Computed values

DFT-PBEsol run on V2Mn in I4/mmm, -1% biaxial strain parallel to (110) finished: near-Fermi-level density of states (DOS, window half-width ≈ 0.2 eV) = 0.477 states/eV per atom, ⟨vF⟩ = 5.358 10⁵ m/s, strain energy = 2.755 meV atom⁻¹, average in-plane stress (σxx + σyy)/2 (tensile > 0) = -3.848 GPa
DFT-r2SCAN run on NbRhSn in F-43m, +1.5% uniaxial strain along [111] finished: mean atomic volume = 20 Å3/atom; vs lab value: unstrained NbRhSn (F-43m): volume = 19.21 Å³/atom (diffraction)
DFT-PBEsol run on NaGaSiO4 in I-4 finished: VRH shear modulus G = 26.85 GPa, VRH-averaged elastic modulus E = 68.82 GPa, single-crystal elastic constant C11 = 95.20 GPa, single-crystal elastic constant C12 = 31.55 GPa, single-crystal elastic constant C13 = 42.12 GPa
DFT (LDA) run on niobium(II) sulfide in P63/mmc, starting from the wurtzite structure finished: mean atomic volume = 18 Å3/atom; vs lab value: volume = 15.42 Å³/atom (diffraction)
HSE12 run on Mg2SiO4 in P-3m1, -2.4% uniaxial strain along [1-100] finished: calculated minimum direct energy gap = 7.265 eV; vs lab value: unstrained Mg2SiO4 (forsterite, Pnma): band gap = 8.8 eV (298 K, approximate value)
DFT-HSE06 run on Ta5Ge in Cmmm finished: near-Fermi-level density of states (DOS, window half-width ≈ 0.2 eV) = 0.468 states/eV per atom
DFT-HSE06 run on tantalum diarsenide in P6422 finished: E_form = -0.2 eV atom⁻¹
r2SCAN+rVV10 run on Na2PbCdCl6 in R3 (remark: doubtful: it includes the strain energy of another functional's geometry) finished: E_form = -1.7 eV atom⁻¹
DFT-HSE06 run on TaRuN2 in Pmma finished: calculated E_gap = 0.0 eV
DFT-PBEsol run on KNa2SbO4 in I-42m finished: bulk modulus K = 38 GPa
PET-OMAD-S (machine-learned potential) run on Cs3RbS2 in P-4m2 (remark: without LO-TO splitting) finished: top zone-centre optical mode = 165 cm^-1
DFT-PBEsol run on GaAlSe3 in Cc finished: E_form = -0.7 eV atom⁻¹